Simulation summary

Compound & Space group & Case & Method & Remark & Result & experimental value \\
\hline
monoclinic Cl4 Zr1 & P2/c, No. 13 & - & PET-OMat-S+D3(BJ) (machine-learned potential) & - & volume 28 Å³/atom & volume = 27.82 Å³/atom (diffraction) \\
tetragonal As1 O4 Sc1 & I-4, No. 82 & - & LAK & - & computed band gap 5.1 eV & - \\
orthorhombic In1 Pt1 Zn1 & Imma, No. 74 & +1.2% uniaxial strain along [001] & DFT-PBEsol & - & volume 17 Å³/atom & - \\
monoclinic Cr1 O8 Sc1 V2 & C2/m, No. 12 & - & DFT-r2SCAN & - & largest spin moment on one atom 2.830 μB & - \\
cubic La1 Pd3 Se4 & Pm-3n, No. 223 & +1.5% biaxial strain in the (110) plane & PET-MAD-S 1.6 (machine-learned potential) & - & energy relative to the unstrained cell 3.677 meV/atom; mean in-plane stress, positive in tension 1.655 GPa & - \\
monoclinic Br3 Cr1 In1 & P21/c, No. 14 & - & DFT (LDA) & - & largest spin moment on one atom 4.060 μB & - \\
AgI & F-43m & +3% biaxial strain in the (001) plane & PBE+SOC & - & computed smallest direct gap 1.080 eV & unstrained AgI (zincblende, F-43m): band gap = 2.8 eV \\
orthorhombic O5 Ta2 & Pbam, No. 55 & - & revPBE & - & computed smallest direct gap 3.027 eV & O5 Ta2 (Amm2): band gap = 4.0 eV (powder, diffuse reflectance) \\
cubic Cr2 Cu1 Se4 & Fd-3m, No. 227 & - & SevenNet-l3i5 (machine-learned potential) & - & volume 20 Å³/atom & volume = 19.72 Å³/atom (293 K, diffraction) \\
S1 Te1 Ti1 & - & 2D sheet, +3% uniaxial strain along a shortest lattice vector & DFT-PBE & doubtful & density of states within about 0.2 eV of the Fermi level 0.317 states/eV per atom & - \\
cubic Ga1 S1 & Fm-3m, No. 225 & - & DFT (LDA) & - & formation energy -0.6 eV/atom & Ga1 S1 (P63/mmc): formation enthalpy = -194.1 kJ/mol (298 K) \\
trigonal Al1 As3 Ga1 In1 & P3m1, No. 156 & - & SevenNet-l3i5 (machine-learned potential) & - & lowest optical phonon at the zone centre (negative if imaginary) 49.98 cm⁻¹ & - \\
cubic C1 N3 Ta4 & Pm-3m, No. 221 & - & SevenNet-l3i5 (machine-learned potential) & - & volume 11 Å³/atom & - \\
WMo3S7Te & P3m1 & +1% biaxial strain in the (0001) plane & GFN1-xTB (tight binding) & - & volume 18 Å³/atom & - \\
Pb1 S1 Se1 Sn1 & - & 2D sheet & DFT-PBEsol & doubtful & electron affinity 2.9 eV & - \\
GeSnO3 & Pm-3m & on the lattice of GeTiO3 & DFT-PBEsol & - & computed band gap 2.0 eV & - \\